ordered GeTe0.5Se0.5 (space group P4/mmm) | LDA | atomic volume 23.0 Å3/atom
Y2Pd3ZnSi4 (space group P-4m2) | OFR2 | electronic DOS in a window of about ±0.2 eV centered on the Fermi energy 0.306 states/eV per atom
C12H8AgN5O3 (space group C2) | r2SCAN+D3(BJ) | atomic volume 10.7 Å3/atom; vs lab value: volume 11.46 Å³/atom (293 K, diffraction)
Ta4HfC3N (space group Cm), uniaxial strain ε = +0.5% along [100] | PBEsol | power reflection coefficient at 589 nm 58.75 % | refractive index at 589 nm 3.245 | k at 589 nm 3.667 | refractive index at 193 nm 2.213 | k at 193 nm 1.937
orthorhombic inverse perovskite Sr3SiO, applied [010]–[001] shear of +6.75% | PBEsol (remark: doubtful: the gap is so narrow that the bands may be inverted) | conduction-band effective mass 0.12 m₀
BaKP (space group F-43m) | QSGW | calculated Eg 2.30 eV
C18H16N4O2 (space group P-1), at 2 GPa | DD-RSH-CAM | calculated Eg 3.41 eV
Ga4Al2As3Bi3 (space group P3m1), applied [11-20]–[0001] shear of +3.6% | WC | calculated Eg 0.00 eV
SnLa4Mg3 (space group R-3m) | r2SCAN | electronic DOS in a window of about ±0.2 eV centered on the Fermi energy 0.946 states/eV per atom
VCr4Se8 (space group P-3m1) | PBEsol | electronic DOS in a window of about ±0.4 eV centered on the Fermi energy 0.607 states/eV per atom | spin polarization near the Fermi level 68.17 % | largest local spin magnetic moment μ_spin 2.616 μB
InSrAs (space group P-6m2) | r2SCAN | electronic DOS in a window of about ±0.2 eV centered on the Fermi energy 0.388 states/eV per atom | ⟨vF⟩ 5.949 10⁵ m/s
GeMoSe3Te (space group Pm) | r2SCAN+rVV10 | average distance from the Ge site to its 6 nearest neighbors 2.615 Å